Computed values

Sn2STe (Cm), -1% uniaxial strain along [100] / PW91 / volume: 29.0 Å³/atom
MgGeSi2P4 (I-4) / PET-OMat-S (machine-learned potential) / formation energy: -0.16 eV/atom
rock-salt HfC (Fm-3m) / DFT (PBE) / volume: 12.5 Å³/atom
Ga3AsSb2 (Imm2) / DFT (PBEsol) / formation energy: -0.17 eV/atom
BiSb3Te6 (Cm), under biaxial strain of +2% in the (001) plane / PBE+D3(BJ) / longest distance from Sb to its first shell of neighbours: 3.310 Å / strain normal to the (001) plane: -2.587 %
NiSi2 (nickel disilicide) (Fm-3m), under uniaxial strain of +1.5% in the [001] direction / PET-MAD-S 1.6 (machine-learned potential) / energy relative to the unstrained cell: 1.603 meV/atom / uniaxial stress, positive in tension: 2.638 GPa
In2GaAl3S9, sheet, on the lattice of In2GaSb3S9 / PW91 (remark: doubtful) / ionization energy: 6.58 eV
Bi2PbSnO6 (R-3) / DFT (PBEsol) / mean electron effective mass: 0.69 m_e
CsAuBr2Cl (Cm), at a pressure of 2 GPa / r²SCAN+rVV10 / calculated band gap: 0.00 eV
YCl3 (yttrium trichloride), atomically thin sheet / rSCAN / ionization energy: 8.81 eV
sphalerite-type cadmium(II) selenide / Stillinger-Weber (force field) / volume: 27.7 Å³/atom; vs experiment: CdSe (P63mc): volume = 28.05 Å³/atom (diffraction)
MoCrC2 (P-3m1) / MACE-MPA-0 (machine-learned potential) / lowest optical phonon at the zone centre (negative if imaginary): 159.7 cm⁻¹
Mn6Rh2Zn5 (I-42m) / DFT (PBE) / largest spin moment on one atom: 3.390 μB
SnGe4SeTe4 (R3m), under biaxial strain of +1.2% in the (0001) plane / rVV10 / energy relative to the unstrained cell: 2.011 meV/atom / mean in-plane stress, positive in tension: 0.901 GPa
ZrPtS4, atomically thin sheet / SCAN / ionization energy: 6.37 eV
Hf2CH (R-3m) / DFT (PBEsol) / density of states within about 0.2 eV of the Fermi level: 0.484 states/eV per atom / mean Fermi velocity: 4.392 10⁵ m/s